At the HSE06@PBE level, the (110) surface of tetragonal SnPb2S3 (#139) (6.0 Å thick film) shows a calculated minimum direct band gap of 1.994 eV.
According to HSE06@PBE, the (11-20) surface of wurtzite indium(III) phosphide (4.2 Å thick film) has a calculated minimum direct band gap of 2.703 eV. When InP (P63mc) is measured, the band gap is 1.42 eV (nanostructure, 300 K, photoluminescence).